crystal & space group & case & theory & remark & result & expt. \\
\hline
OsS2Cl12 & C2/m & in the unit cell of OsS2Br12 & HISS & - & magnetization M 0.13 μB per atom & - \\
Co7Ni5 & Pmm2 & +1% strain applied along the [001] axis & HISS & - & magnetization M 1.60 μB per atom & - \\
InN (indium nitride) & P42/mnm & under biaxial strain of -1.5% in the (001) plane & AM05 & - & volume per atom 16.0 Å³/atom & unstrained InN (P63mc): volume = 15.39 Å³/atom (diffraction) \\
Ge2TeSe6 & C2/m & under biaxial strain of -0.8% in the (010) plane & r²SCAN+rVV10 & - & DOS within ~0.2 eV of EF 0.145 states/eV per atom; energy relative to the unstrained structure 0.754 meV per atom; average in-plane stress (tensile positive) -0.536 GPa & - \\
TaNbRu4Co2 & Pmm2 & - & DFT (r2SCAN) & - & computed bandgap energy 0.00 eV & - \\
Hf4MnGa & P4/mcc & - & SevenNet-0 (machine-learned potential) & - & elastic constant C44 20.96 GPa; polycrystalline Poisson's ratio ν (Hill average) 0.403; isotropic aggregate VP 3.523 km/s; transverse sound velocity vt of the polycrystalline aggregate 1.418 km/s; Debye temperature from elastic constants 177.9 K & - \\
La4PtO8 & Cmmm & - & DFT (r2SCAN) & - & computed bandgap energy 2.25 eV & - \\
Co3Ni & P-6m2 & under biaxial strain of -0.5% in the (0001) plane & MEAM (force field) & - & energy relative to the unstrained structure 0.651 meV per atom; average in-plane stress (tensile positive) -1.919 GPa & - \\
Be2Cd2Se3Te & C2 & - & DFT-PBEsol & - & computed bandgap energy 1.52 eV & - \\
CsRbCu4Cl4I2 & Pm & - & SG4 & - & computed direct gap Eg,dir 2.118 eV & - \\
Au6In5Bi & R32 & +3% strain applied along the [1-100] axis & hybrid DFT (HSE06) & - & volume per atom 23.1 Å³/atom & - \\
ZnIn2GeO6 & P-3m1 & - & DFT (LDA) & doubtful: it includes the strain energy of another functional's geometry & heat of formation -1.55 eV per atom & - \\
Ag2CeN2 & P-3m1 & - & r²SCAN+D4 & - & volume per atom 14.9 Å³/atom & - \\
Na2Fe2OSe2 & I4/mmm & moments alternating up-down-up-down & DFT-PBEsol & - & DOS within ~0.4 eV of EF 0.585 states/eV per atom; maximum local spin moment 3.236 Bohr magnetons; energy difference E − E(ferromagnetic start) -14.42 meV per Fe atom & Na2Fe2OSe2 (I4/mmm): ordered moment = 3 μB (powder, for Fe, 57Fe Mössbauer hyperfine field extrapolated to 0 K) \\
In3AlP2Sb2 & Cm & - & DFT (r2SCAN) & - & total energy with respect to the Fmm2-ordered phase -24.05 meV per atom & - \\
Ni4CuIn & F-43m & - & DFT (r2SCAN) & - & polycrystalline Poisson's ratio ν (Hill average) 0.352; isotropic aggregate VP 5.227 km/s; transverse sound velocity vt of the polycrystalline aggregate 2.497 km/s; Debye temperature from elastic constants 362.0 K & - \\